Computed values

NiCo₃GeSi₃ in R3, no. 146 by SevenNet-l3i5 (machine-learned potential) => bulk modulus 204 GPa
nickel by SCAN => bulk modulus 253 GPa [observed: bulk modulus = 187.6 GPa (0 K)]
NbW₃ in Cmmm, no. 65 by PBEsol => bulk modulus 287 GPa
SrBaAsI in R3m, no. 160 by PET-OMAD-S (machine-learned potential) => bulk modulus 25 GPa
Ta₂Zr in Fmmm, no. 69 by PBE => bulk modulus 144 GPa
VHfSi2 in Pmmm by PET-MAD-S 1.6 (machine-learned potential) => bulk modulus 137 GPa
NbGaC₂ in P6₃mc, no. 186 by PET-OMAD-S (machine-learned potential) => bulk modulus 160 GPa
In2TeS in R-3m by MACE-MPA-0 (machine-learned potential) => bulk modulus 33 GPa